Crystal  Space group  Case  Functional  Remark  Result  measured
orthorhombic Al3 Ni1  Pmmm, orthorhombic  -2.4% (010) biaxial strain, out-of-plane dimension fixed  DFT (r2SCAN)  -  calculated band gap 0.00 eV  unstrained Al3 Ni1 (Pnma): band gap 0 eV (metallic, no gap)
orthorhombic Al7 As1 N3 P3  Imm2, orthorhombic  -  hybrid DFT (HSE06)  -  calculated band gap 0.86 eV  -
tetragonal Hg2 Sn1 Te4 Zn1  P-4m2, tetragonal  -  r²SCAN+rVV10+SOC  -  atomic volume 35.0 Å3/atom  -
CoPt3Al12  P4/mmm  -  PET-OMat-S (machine-learned potential)  without LO-TO splitting  top zone-centre optical mode 373 cm⁻¹  -
cubic CsPbBr3  -  -  TPSS  doubtful: it includes the strain energy of another functional's geometry  relative total energy (Pnma phase taken as zero) 3.85 meV/atom  -
Cr2NbTe6  P-31m  -  PBEsol+DMFT  not the ground state  calculated band gap 0.00 eV  -
orthorhombic Ba2 Rh2 Zn1  Immm, orthorhombic  -  DFT (r2SCAN)  -  electronic density of states near the Fermi level (within about 0.2 eV) 0.370 states/eV per atom  -
hexagonal Ag1 Au1 Cs2 S2  P-6m2, hexagonal  P-6m2 atomic arrangement with 50% mixed pairs  MS1  doubtful: it includes the strain energy of another functional's geometry  formation enthalpy -0.61 eV/atom  -
hexagonal WO3  P6/mmm, hexagonal  shear strain of +3.38% between the [1-100] and [0001] directions  DFT-LDA  -  calculated band gap 0.53 eV  WO3 (hexagonal, P6/mmm): band gap 2.74 eV (nanostructure, UV-vis diffuse reflectance)
tetragonal Cu1 Rh8  I4/mmm, tetragonal  -  MS-B86bl  doubtful: it includes the strain energy of another functional's geometry  formation enthalpy 0.06 eV/atom  -
hexagonal Te2 Ti1  P6_3/mmc, hexagonal  -  HSE06+D3(BJ)  -  electronic density of states near the Fermi level (within about 0.2 eV) 0.123 states/eV per atom  -
cubic Al1 Au2 Mg1  Fm-3m, cubic  -  DFT (PBEsol)  -  electronic density of states near the Fermi level (within about 0.2 eV) 0.258 states/eV per atom; VRH shear modulus G 30.51 GPa; Young's modulus E in the Hill approximation 84.15 GPa; elastic constant C11 133.7 GPa; elastic constant C12 106.8 GPa; elastic constant C44 52.34 GPa  -
rhombohedral Hg1 Pb3 S3 Se1  R3m, rhombohedral  -  DFT (PBEsol)  -  formation enthalpy -0.41 eV/atom  -
cubic Rh1 Te1 Zn1  F-43m, cubic  biaxially strained by +2.4% in the (110) plane  LAK  -  mean Fermi velocity ⟨vF⟩ 6.453 10⁵ m/s  -
trigonal Cu1 Sn4  P3_121, trigonal  -  hybrid DFT (HSE06)  -  formation enthalpy 0.11 eV/atom  -
Rb5AuO2Se  P4/mmm  -  SCAN  -  calculated min. direct gap 1.645 eV  -
Ti3Al  P63/mmc  +1% biaxial strain in the (11-20) plane, other dimensions held  DFT (r2SCAN)  -  ⟨dNN⟩ 2.823 Å; smallest first-neighbour distance of titanium 2.815 Å; longest Ti–neighbour distance in the first coordination sphere 2.970 Å  -
rhombohedral Cs1 La1 O1 Te1  R3m, rhombohedral  -  DFT (PBEsol)  without LO-TO splitting  top zone-centre optical mode 272 cm⁻¹  -
tetragonal Ag1 Al1 Co1 Ti1  I-4m2, tetragonal  -  vdW-DF-cx  -  lowest optical phonon frequency at Γ (imaginary shown as negative) 86.77 cm⁻¹  -
chalcopyrite CuAlSe2  I-42d  +3% biaxial strain in the (100) plane, other dimensions held  GLLB-SC  -  reciprocal of the direction-averaged inverse hole effective mass 0.503 m_e  -
monoclinic Se6 Sn1 Ta1 Zr1  Cm, monoclinic  -  rVV10  -  formation enthalpy -0.76 eV/atom  -
orthorhombic Ag5 Au1 Cu2  Amm2, orthorhombic  -  EAM (force field)  doubtful: it relaxed to a cell whose proportions differ from the given one's by over 8%  polycrystalline shear wave velocity 1.758 km s⁻¹; Debye temperature from elastic constants 234.3 K  -
cubic Cr1 Fe4 Rh1  F-43m, cubic  biaxially strained by +2.25% in the (001) plane  DFT (PBEsol)  doubtful  electronic density of states near the Fermi level (within about 0.2 eV) 0.842 states/eV per atom; spin polarization near EF 12.85 %; maximum site-projected spin moment 2.360 μB; MAE per atom (> 0 for easy axis) -0.031 meV/atom; uniaxial magnetocrystalline anisotropy constant Ku (positive for easy axis) -0.426 MJ/m³; orbital moment m_orb of the most strongly magnetic element 0.009 μB  -
orthorhombic C2 N2 Se3  Pnma, orthorhombic  -  DFT-LDA  -  lowest optical phonon frequency at Γ (imaginary shown as negative) 34.09 cm⁻¹  -